Computed values

monoclinic Ge5Se3Te2 (C2/m, no. 12), pressure: 1.5 GPa | mBEEF | volume 22.9 Å³/atom
trigonal Ru3CuAl2 (P3m1, no. 156) | r²SCAN | volume 13.5 Å³/atom
monoclinic SiO2 (C2/m, no. 12) | non-SCC DFTB (tight binding) | volume 7.8 Å³/atom [measured: SiO2 (P3221): volume 12.55 Å³/atom (diffraction)]
monoclinic Cu2Ni3Sn2 (C2/m, no. 12), (001) biaxial strain, ε = -1.5% | PET-OMat-S (machine-learned potential) | volume 15.8 Å³/atom
orthorhombic C2N2S2Se (Pnma, no. 62), (001) biaxial strain, ε = +2.4% | rVV10 | volume 19.6 Å³/atom [measured: unstrained C2N2S2Se (Pnma): volume 20.39 Å³/atom (diffraction)]
Sr2CoCuP2 (P-6m2) | MS0 | volume 20.3 Å³/atom
monoclinic Ga7AlN8 (Cm, no. 8), pressure: 6 GPa | GGA-PBEsol | volume 10.9 Å³/atom
TaPt2S3Se3 (Cm), +2.4% biaxial strain in the (100) plane | rev-vdW-DF2 | volume 20.8 Å³/atom
hexagonal Ti3Pd2PtIn3 (P-62m, no. 189), +1.2% axial strain in the [0001] direction | PET-OMat-S (machine-learned potential) | volume 18.1 Å³/atom
trigonal As2SbTe3 (P-3m1, no. 164) | LDA | volume 27.6 Å³/atom
osbornite (TiN) | GFN1-xTB (tight binding) | volume 9.2 Å³/atom [measured: volume 9.49 Å³/atom (diffraction)]
alpha-TiCr2, +1.2% axial strain in the [111] direction | PET-OMAD-S (machine-learned potential) | volume 13.0 Å³/atom [measured: unstrained TiCr2 (P63/mmc): volume 14.05 Å³/atom (diffraction)]